Simulation summary

* SiC3 (R3m), neutral C-on-Si antisite, under -0.75% of biaxial strain in the (0001) plane ({111} on the underlying cubic axes), 28-atom cell, Si-rich: WC (remark: doubtful: it includes the strain energy of another functional's geometry) energy of formation -0.45 eV
* ordered Sn0.25Si0.25Ge0.5 (11-20) (R3m), 8.4-Å-thick slab passivated with hydrogen: DFT-PBE computed minimum vertical band gap 1.160 eV
* β-Ga2O3 (100) (C2/m), 18.2 Å thick layer: PBE+D4 (remark: doubtful: it includes the strain energy of another functional's geometry) surface formation energy 0.87 J m⁻²
* cubic BAs (F-43m), (110) surface, 11.8 Å film: r²SCAN+D3(BJ) ionisation energy 5.33 eV
* spinel Ga2CdO4 (Fd-3m), N on the O site, 12.5% N doping: mBJ (remark: doubtful) computed width of the largest electronic gap close to EF 1.272 eV [measured: undoped Ga2CdO4 (Fd-3m): band gap = 3.5 eV (powder, diffuse reflectance)]
* ordered GaSb0.75P0.25 (P-43m): DFT-PBE mixing energy relative to GaSb and GaP in the F-43m structure 50.22 meV/atom
* Pt (001) (Fm-3m), 3.9 Å thick layer: DFT (LDA) computed VBM–CBM gap 0.00 eV [measured: bulk Pt (Fm-3m): band gap = 0 eV (a metal, no gap)]
* Hf6TaWC8 (I4/mmm): PET-OMAD-S (machine-learned potential) enthalpy of formation -0.85 eV/atom
* SnSSe (P3m1), N on the S site (site 2 of 3), on 1 of 12 sublattice sites: r²SCAN+D3(BJ) energy of substitution 3.15 eV
* Cu2NiCo2 (001) (Immm), 12.4 Å thick layer: DFT (LDA) density of states within about 0.2 eV of the Fermi energy 1.292 states/eV per atom, spin polarization around the Fermi energy -66.53 %, maximum local spin moment 1.738 μB
* Cu3AgCl4 (P-43m): DFT-PBE computed VBM–CBM gap 0.43 eV
* Al6P3As2Sb (C2), (100) surface, 18.0 Å film: SevenNet-0 (machine-learned potential) surface formation energy 0.71 J m⁻²